Q: What does r²SCAN+U give for α-vanadium pentoxide in Pmmn?
A: The volume is 12.8 Å³ per atom.
In the lab, it shows a volume of 12.65 Å³/atom (diffraction).

Q: What does DD-r²SCANH with spin-orbit coupling give for Cd2In2Te5 in C2?
A: The calculated band gap is 1.48 eV.

Task: estimate the revTPSS result for TiTaN₂ in R-3m.
Answer: density 10.62 g/cm³ and states at Fermi level 0.41 per eV per atom

Task: estimate the DFT-LDA result for Sc₆Nb₂₁C₂₆ in Fm-3m.
Answer: density 7.11 g/cm³, energy above competing phases 13 meV/atom and states at Fermi level 0.32 per eV per atom

Task: estimate the r²SCAN result for Ra₂CeO₄ in I4/mmm.
Answer: formation energy -3.14 eV per atom

Q: What does r²SCAN give for LiIrPd₃Zn₃ in R-3m?
A: The formation energy is -0.51 eV per atom.

Task: estimate the RPBE result for the (010) face of Fe₇Pd₃ in C2/m (slab: large).
Answer: adsorption energy of O by RPBE -0.62 eV

Q: What does r²SCAN give for CaPbMg14Te16 in P-4m2?
A: The density is 3.88 g/cm³ and the cohesive energy is 3.07 eV/atom.